Simulation summary

monoclinic Na2CaHfTe4 (space group P2/m), under biaxial strain of -2.4% in the (001) plane by optB88-vdW => volume 29.7 Å³/atom
tetragonal Ti3Zn2Si (space group P4/mmm) by r²SCAN+SOC => volume 14.8 Å³/atom
tetragonal CaSc2AlO (space group P4/mmm) by r2SCAN meta-GGA => volume 18.3 Å³/atom
AlN (space group Fm-3m), at 5 GPa by MEAM (force field) => volume 8.4 Å³/atom [experimental value: AlN (P63mc) at ambient pressure: volume = 10.43 Å³/atom (diffraction)]